Calculated properties

Calculations on CsLiZn2P2 (P-3m1) with DFT (PBEsol) yield a bulk modulus of 48 GPa. With DFT (PBEsol), we obtain for rhombohedral ordered Sc0.6In0.4N (R-3m) (remark: doubtful) a mean phonon thermal conductivity κph at a temperature of 300 K of 10.11 W/m-K, a lattice thermal conductivity κL along c at 300 K of 6.790 W/m-K and a κl,avg (300 K, no isotope scattering) of 10.12 W/m-K. Calculations on YNbO4 (I41/amd) (+1.5% shear strain between [100] and [001]) with DFT (r2SCAN) yield a theoretical VBM–CBM gap of 4.61 eV. In experiments on unstrained YNbO4 (monoclinic fergusonite, C2/c), the band gap is 4.56 eV (powder, 300 K, diffuse reflectance). With DFT (PBEsol), we obtain for ScY2Ga2N5 (R3m) (on the lattice of ScIn2Ga2N5) a wavenumber of the lowest-lying optical phonon at the Brillouin zone centre (negative if imaginary) of -39.97 1/cm. With MACE-MPA-0 (machine-learned potential), we obtain for NaBaSrO6I (R3) a Hill-averaged shear modulus GH of 18.82 GPa, a polycrystalline Young's modulus (Hill) of 48.37 GPa, an elastic tensor component C11 of 56.25 GPa, an elastic tensor component C12 of 13.12 GPa, an elastic tensor component C13 of 34.12 GPa and an elastic tensor component C33 of 88.63 GPa. With SevenNet-0 (machine-learned potential), we obtain for AgZn2InO4 (I-42m) a volume of 14.5 A^3/atom. With hybrid DFT (HSE06), we obtain for tetragonal Hf1 Mg1 Pt2 Sr1 (I-4m2) an elastic tensor component C33 of 138.6 GPa, an elastic tensor component C44 of 22.63 GPa, a ν_VRH of 0.347, a longitudinal acoustic velocity (polycrystalline average) of 3.559 km/s, a transverse elastic wave velocity in the polycrystal of 1.724 km/s and a Debye temperature from elastic constants of 204.0 K. Calculations on orthorhombic ordered Sr0.25Ca0.75S (Cmmm) with PET-MAD-S 1.6 (machine-learned potential) yield a Hill-averaged shear modulus GH of 38.38 GPa, a polycrystalline Young's modulus (Hill) of 94.14 GPa, a ν_VRH of 0.227, a longitudinal acoustic velocity (polycrystalline average) of 6.154 km/s, a transverse elastic wave velocity in the polycrystal of 3.659 km/s and a Debye temperature from elastic constants of 416.2 K. With rev-vdW-DF2, we obtain for orthorhombic Bi1 La2 Pb1 Zr2 (Imma) (remark: doubtful: it includes the strain energy of another functional's geometry) an enthalpy of formation of -0.46 eV per atom. Calculations on monoclinic Ba1 Pb3 Se6 Sr2 (C2/m) with DFT (PBEsol) yield a bulk modulus of 48 GPa. Calculations on cubic Ge2 P4 Si1 (Fd-3m) with MACE-MPA-0 (machine-learned potential) yield an enthalpy of formation of 0.19 eV per atom. With r2SCAN+rVV10, we obtain for tetragonal As4 Ge1 Mg2 Si1 (I-4) an enthalpy of formation of -0.38 eV per atom. With Stillinger-Weber (force field), we obtain for zinc-blende HgTe (pressure: 1 GPa) a volume of 32.9 A^3/atom. In the lab, HgTe (F-43m) at ambient pressure shows a volume of 33.50 Å³/atom (diffraction). With DFT (PBEsol), we obtain for tetragonal Ir1 Mo2 Rh1 (P4/mmm) a density of states within about 0.4 eV of the Fermi energy of 0.622 states/eV per atom, a maximum zone-centre phonon frequency ω_max of the modelled cell of 225.8 1/cm and an energy relative to the composition-weighted average of MoIr and MoRh in their P4/mmm forms of -5.147 meV/atom. Calculations on monoclinic Ge2 Sb1 Sc1 Te5 (Cm) with DFT (PBEsol) yield a volume of 29.1 A^3/atom. Calculations on orthorhombic Al1 Pd3 Zn2 (Cmmm) (lattice parameters set to Cu3Zn2Al values) with SOGGA yield a density of states within about 0.2 eV of the Fermi energy of 0.376 states/eV per atom. Calculations on rhombohedral As2 Ga1 In4 Sb3 (R3m) with optB86b-vdW yield a density of states within about 0.2 eV of the Fermi energy of 0.043 states/eV per atom. Calculations on trigonal Cd3 Mg1 Se1 Te3 (P3m1) (under uniaxial strain of +1.5% in the [11-20] direction) with DFT (r2SCAN) yield a wavenumber of the lowest-lying optical phonon at the Brillouin zone centre (negative if imaginary) of 24.72 1/cm. With PET-MAD-S 1.6 (machine-learned potential), we obtain for orthorhombic ordered Hf0.25Zr1.75Si (Amm2) a Hill-averaged shear modulus GH of 77.09 GPa, a polycrystalline Young's modulus (Hill) of 187.9 GPa, a maximum zone-centre phonon frequency ω_max of the modelled cell of 318.0 1/cm, an energy relative to the composition-weighted average of Hf2Si and Zr2Si in their I4/mcm forms of 0.962 meV/atom, a ν_VRH of 0.219 and a longitudinal acoustic velocity (polycrystalline average) of 5.690 km/s. With MACE-MPA-0 (machine-learned potential), we obtain for tetragonal Ge1 Li2 Si1 Sr2 (P4mm) a wavenumber of the lowest-lying optical phonon at the Brillouin zone centre (negative if imaginary) of 78.70 1/cm. Calculations on tetragonal Sb2 Sc1 Ti2 Zr1 (I4mm) with LDA (VWN) yield a density of states within about 0.2 eV of the Fermi energy of 0.877 states/eV per atom. Calculations on monoclinic Ag2 Hg1 S3 Se1 Sn1 (Cm) (under uniaxial strain of -1% in the [010] direction) with hybrid DFT (HSE06) yield a theoretical VBM–CBM gap of 0.87 eV. Calculations on Sc5TiW2Zn4 (I4mm) with PET-OMat-S (machine-learned potential) yield a Hill-averaged shear modulus GH of 33.41 GPa, a polycrystalline Young's modulus (Hill) of 88.84 GPa, a maximum zone-centre phonon frequency ω_max of the modelled cell of 250.0 1/cm, a ν_VRH of 0.329, a longitudinal acoustic velocity (polycrystalline average) of 4.400 km/s and a transverse elastic wave velocity in the polycrystal of 2.219 km/s. Calculations on trigonal Hf1 La1 O6 Sb1 (P312) with DFT (PBEsol) yield a theoretical VBM–CBM gap of 3.35 eV.